InGaBi2 (P-4m2) by GGA-PBE (remark: doubtful) -> mean density of states in a window of roughly ±0.2 eV centred on E_F 0.243 states/eV per atom
A15 V₃Ge by PET-OMat-S (machine-learned potential) -> volume per atom 13.5 Å^3/atom; vs experiment: volume 13.48 Å³/atom (diffraction)
MnP-type palladium monosilicide (Pnma) by PET-OMat-S (machine-learned potential) -> ΔH_f -0.53 eV/atom; vs experiment: formation enthalpy -54 kJ/mol, or -0.28 eV/atom
orthorhombic Ta₆NbC₇ (Immm) by r2SCAN+SOC -> calculated energy gap 0.00 eV
rhombohedral nickel monoaluminide (R3̄m), (0001) in-plane biaxial strain of +4.5% by MEAM (force field) -> volume per atom 13.4 Å^3/atom; vs experiment: unstrained NiAl (Pm-3m): volume 11.96 Å³/atom (diffraction)
trigonal Fe₃Co₂Mn (P3̄m1), lattice fixed to that of Fe₃Co₂Pt by GGA-PBEsol -> average nearest-neighbor distance 2.489 Å, avg. NN distance at the Mn site (14 neighbors) 2.663 Å
hexagonal InGaAl₂N₄ (P6̄m2) by r2SCAN+D3(BJ)-ATM+SOC -> calculated energy gap 1.85 eV
cubic LiAg₂Al (Fm3̄m) by optB88-vdW -> calculated energy gap 0.00 eV
tetragonal BaMg₄Si₃ (P4/mmm) by r2SCAN+rVV10 -> volume per atom 22.7 Å^3/atom; vs experiment: volume 22.90 Å³/atom (293 K, diffraction)
Lu2S3 (R-3c), +2% uniaxial strain along [11-20] by GGA-PBEsol (remark: doubtful) -> electron effective mass m* 0.93 m₀
tetragonal Os₆Al₂C (P4/mmm) by MACE-MPA-0 (machine-learned potential) -> volume per atom 13.6 Å^3/atom
monoclinic TaNb₂AsO₁₀ (Pm), pressurized to 8 GPa by GGA-PBEsol -> directional harmonic mean hole mass ⟨1/m_h*⟩⁻¹ 1.695 m₀
cubic ordered In₀.₇₅Ga₀.₂₅P (P4̄3m), uniaxial strain ε = -2% along [110] by GGA-PBE -> softest optical mode frequency at q = 0 (negative if unstable) 65.09 cm-1
hexagonal ScIn₂P₂As (P6̄m2), pressurized to 4.5 GPa by GGA-PBE -> mean density of states in a window of roughly ±0.2 eV centred on E_F 0.225 states/eV per atom
cubic TiGeO₄ (F4̄3m), pressurized to 3 GPa by GGA-PBEsol (remark: without LO-TO splitting) -> maximum zone-center phonon frequency (no LO-TO splitting) 1080 cm-1
tetragonal VNbO₄ (P4̄2₁m), ↑↓↑↓ spin stacking of (100) planes by GGA-PBE -> ρ_calc 5.165 g/cm3, average nearest-neighbor distance 1.976 Å
cubic strontium titanium oxide (Pm3̄m), lattice fixed to that of CaTiO₃ by r²SCAN -> bulk modulus 227 GPa; vs experiment: unstrained SrTiO3 (tausonite, Pm-3m): bulk modulus 176 GPa (powder, isothermal, static compression)
monoclinic ordered Si₁.₅Ge₁.₅N₄ (C2) by PET-MAD-S 1.6 (machine-learned potential) -> ΔH_f -0.67 eV/atom
hexagonal Ta₉Co₂S₆ (P6̄2m), (0001) in-plane biaxial strain of -1.5% by GGA-PBE -> cell parameter a 10.12 Å, lattice parameter c 3.392 Å, ρ_calc 10.69 g/cm3, average nearest-neighbor distance 2.456 Å, distance from tantalum to the closest atom in its first coordination shell 2.403 Å, longest Ta bond length in the first coordination shell 2.550 Å
rhombohedral Bi₂Sb₂Se₃Te₃ (R3m) by PBE+D4 -> volume per atom 30.1 Å^3/atom
AgInSn2 (P-6m2), -3% uniaxial strain along [11-20] by TPSS -> volume per atom 26.0 Å^3/atom
hexagonal ZrWN₂ (P6̄m2) by GGA-PBEsol -> mean density of states in a window of roughly ±0.2 eV centred on E_F 0.388 states/eV per atom, mean Fermi speed 6.188 10⁵ m/s
trigonal ordered Sn₀.₂₅Ge₀.₇₅ (P3m1), (0001) in-plane biaxial strain of +1.6% by PET-OMat-S (machine-learned potential) -> volume per atom 27.8 Å^3/atom
tetragonal SnZnO₂ (P4mm) by DFT-LDA -> softest optical mode frequency at q = 0 (negative if unstable) 150.6 cm-1
cubic ordered Cd₀.₇₅Zn₀.₂₅S (P4̄3m), +4.5% shear deformation between [001] and [110] by GGA-PBEsol -> softest optical mode frequency at q = 0 (negative if unstable) 53.11 cm-1
hexagonal ordered W₀.₅Mo₀.₅S₂ (P6̄m2), pressurized to 1.5 GPa by GFN1-xTB (tight binding) -> volume per atom 16.9 Å^3/atom
trigonal ordered In₀.₇₅Ga₀.₂₅Te (P3m1) by PBE+D3(BJ) -> ΔH_f -0.26 eV/atom
B2 AuLi by GGA-PBE -> mean density of states in a window of roughly ±0.2 eV centred on E_F 0.236 states/eV per atom, mean Fermi speed 9.141 10⁵ m/s
orthorhombic GaAl₄P₃As₂ (Imm2) by GGA-PBE -> cell parameter a 3.958 Å, b-axis lattice constant 19.78 Å, lattice parameter c 5.595 Å, ρ_calc 3.188 g/cm3, average nearest-neighbor distance 2.403 Å, distance from phosphorus to the closest atom in its first coordination shell 2.386 Å
orthorhombic In₂AlSb₃ (Imm2) by GGA-PBEsol -> volume per atom 32.6 Å^3/atom
monoclinic Sn₂Pb₃Si₃ (Pm), pressurized to 1.5 GPa by PET-OMAD-S (machine-learned potential) (remark: doubtful: it relaxed to a cell whose proportions differ from the given one's by over 8%) -> volume per atom 29.5 Å^3/atom
monoclinic BiAlO₃ (Cm) by GGA-PBEsol -> avg. 1NN shell distance (Bi site) 2.323 Å